Compound, Space group, Functional, Result, expt.
Al₃TaZr₄, "I4/mcm, No. 140", r²SCAN, net moment 0.0 μB per atom, -
C23H27BrO4, P1, r²SCAN+rVV10, shear modulus 5.5 GPa; Young's modulus 14.2 GPa; Poisson ratio 0.29; density 1.46 g/cm³; hydrostatic bulk modulus 10.8 GPa; universal anisotropy index 2.5, -
La3Ni2Cu2Si4, Immm, r²SCAN, colour CIELAB (L*) 70; colour CIELAB (a*) 0.00; colour CIELAB (b*) 1; colour CIELAB (C*) 1, -
CuTaS3, Pnma, r²SCAN, elastic constant (C44) 22.9 GPa; elastic constant (C55) 36.3 GPa; elastic constant (C66) 24.1 GPa, -
hexagonal CdS, -, r²SCAN+rVV10, elastic constant (C11) 85.3 GPa; elastic constant (C12) 55.2 GPa; elastic constant (C13) 47.9 GPa; elastic constant (C33) 93.8 GPa; elastic constant (C44) 13.9 GPa, "C11 90.7 GPa, C12 58.1 GPa (wurtzite, 300 K), C13 51 GPa, C33 93.8 GPa, C44 15.04 GPa (wurtzite)"
HfPt₂Zn, "I4/mmm, No. 139", r²SCAN, colour CIELAB (L*) 79; colour CIELAB (a*) -1; colour CIELAB (b*) 0.00; colour CIELAB (C*) 1, -
delta-HfN, -, r²SCAN, bulk modulus 284 GPa, bulk modulus 306 GPa (rock salt)
CuF₆Rb₂Zn, "I4/mmm, No. 139", r²SCAN, electron density of states mass 18 m_e; effective density of conduction states at 300 K 1.9e+21 per cm³; distance to the next conduction band of its spin 2.68 eV; hole mass 2.7 m_e; hole density of states mass 2.9 m_e; effective density of valence states at 300 K 1.3e+20 per cm³, -
Pm2GeCl2, R-3m, r²SCAN+rVV10 shifted to the HSE06 gap, refractive index at 589 nm (across c) 1.56; refractive index at 589 nm (along c) 3.17, -
SrThCu2Si2, P-3m1, r²SCAN, nearest neighbours (Cu–Si) 2.43 Å; nearest neighbours (Th–Si) 3.09 Å; nearest neighbours (Sr–Cu) 3.32 Å, -
Ba3Y(BO3)3, R-3, r²SCAN, elastic constant (C11) 116 GPa; elastic constant (C12) 46.4 GPa; elastic constant (C13) 55.5 GPa; elastic constant (C33) 153 GPa; elastic constant (C44) 42.3 GPa; elastic constant (C14) -2.2 GPa, -
BaNi4As2, Cmmm, r²SCAN, net moment 0.0 μB per atom, -
Mo₄TaTi₂W₂, "C2/m, No. 12", r²SCAN, absorption of a small sphere in water (400 to 700 nm) 11 μm²/μm³; absorption of a small sphere in water (700 to 1350 nm) 4.1 μm²/μm³, -
Pd7SnAs2, I4/mmm, r²SCAN, states at the Fermi level 0.53 per eV per atom, -
PdRh₄Zn₅, "P4/mmm, No. 123", r²SCAN, interband ε2 (3 eV) 11; interband ε2 (5 eV) 5.0, -
Tm3Sb, P42/n, r²SCAN+rVV10, elastic constant (C11) 108 GPa; elastic constant (C12) 52.7 GPa; elastic constant (C13) 37.1 GPa; elastic constant (C33) 123 GPa; elastic constant (C44) 32.0 GPa; elastic constant (C66) 45.9 GPa, -